## rutile SnO$_{2}$
DFT (LDA) results
cell volume per atom: 11.9 Å³/atom
expt.: volume 11.91 Å³/atom (diffraction)

## SrYAuS$_{3}$ (Cmcm)
MACE-MPA-0 (machine-learned potential) results
cell volume per atom: 23.1 Å³/atom

## La$_{2}$Mn$_{2}$O$_{3}$Te$_{2}$ (I4/mmm), -1.6% biaxial strain in the (100) plane
DFT-HSE06 results
cell volume per atom: 19.7 Å³/atom

## CsRbLi$_{4}$I$_{6}$ (C2/m)
DFT-r2SCAN results
cell volume per atom: 36.7 Å³/atom

## 1T-HfS$_{2}$, at 4.5 GPa
r2SCAN+rVV10 results
cell volume per atom: 20.3 Å³/atom

## HgCd$_{2}$STe$_{2}$ (C2)
DFT-PBEsol results
cell volume per atom: 27.1 Å³/atom

## AgInSnSe$_{4}$ (I$\bar{4}$)
DFT-PBEsol results
cell volume per atom: 27.2 Å³/atom

## YMoO$_{3}$ (Pnma), -1.2% uniaxial strain along [001]
DFT-HSE06 results
remark: not the ground state
cell volume per atom: 12.1 Å³/atom

## Zr$_{4}$AlC$_{2}$P (P$\bar{6}$m2)
DFT-r2SCAN results
cell volume per atom: 16.6 Å³/atom

## GaHCl (I4/mmm)
DFT (LDA) results
cell volume per atom: 20.0 Å³/atom

## ThIn2F6 (P-62m)
SevenNet-l3i5 (machine-learned potential) results
cell volume per atom: 18.1 Å³/atom

## Ir5Pt3 (P4/mmm), at 5 GPa
r2SCAN+SOC results
cell volume per atom: 14.4 Å³/atom

## LaLu$_{3}$Ag$_{4}$O$_{4}$ (I4mm)
MACE-MPA-0 (machine-learned potential) results
cell volume per atom: 18.6 Å³/atom

## Ti2FeH2 (I4/mmm)
MS-PBEl results
cell volume per atom: 9.4 Å³/atom

## Pb2CdSe2Te (P-3m1)
DFT (LDA) results
cell volume per atom: 27.1 Å³/atom

## AlTe (Fm$\bar{3}$m), +0.75% uniaxial strain along [001]
PET-OMAD-S (machine-learned potential) results
cell volume per atom: 24.2 Å³/atom

## ordered RuGe$_{0.4}$Si$_{0.6}$ (P4/mmm)
r2SCAN+rVV10 results
cell volume per atom: 12.8 Å³/atom

## Ba$_{2}$CrNbO$_{6}$ (Fm$\bar{3}$m)
MS1 results
remark: not the ground state
cell volume per atom: 13.2 Å³/atom

## In2GaAlAs4 (Cm)
DFT-HSE06 results
cell volume per atom: 25.5 Å³/atom

## AgCuSn$_{2}$ (P4/mmm)
PET-MAD-S 1.6 (machine-learned potential) results
cell volume per atom: 20.0 Å³/atom

## CaMg$_{2}$Ni$_{2}$ (I4/mmm)
MACE-MPA-0 (machine-learned potential) results
cell volume per atom: 19.4 Å³/atom

## Na3In2GaO6 (P-31m), +1% uniaxial strain along [0001]
MACE-MPA-0 (machine-learned potential) results
cell volume per atom: 12.6 Å³/atom

## Mn$_{2}$FeCoHfZrSi$_{4}$ (P2)
r2SCAN+rVV10 results
cell volume per atom: 14.0 Å³/atom

## SnGe4 (R3m), +1.6% uniaxial strain along [0001]
GFN1-xTB (tight binding) results
cell volume per atom: 26.0 Å³/atom